Calculated properties

crystal; symmetry; functional; volume [Å³ per atom]; measured
L12 AgAu3; -; r2SCAN+rVV10; 17; -
Sr5Ta4O15; P-3m1; r2SCAN meta-GGA; 13; -
Sc3TeS; Pnma; r2SCAN meta-GGA; 21; -
Mn3Ni12As; Im-3m; r2SCAN meta-GGA; 11; -
Ag3SbO4; P4122; HSE06 hybrid DFT; 14; -
ZrOsAl; Amm2; r2SCAN meta-GGA; 17; -
C2N2SeS2; Pnma; r2SCAN+rVV10; 19; volume = 20.39 Å³/atom (diffraction)
TiZn4; R-3m; r2SCAN meta-GGA; 15; -
Nb5Ga; Cmmm; r2SCAN meta-GGA; 17; -
SrSnO2; Pmmn; HSE06+D3; 20; -
Co4Ga3Ge; R3; r2SCAN meta-GGA; 12; -
MgIn3; Pm-3m; r2SCAN meta-GGA; 24; -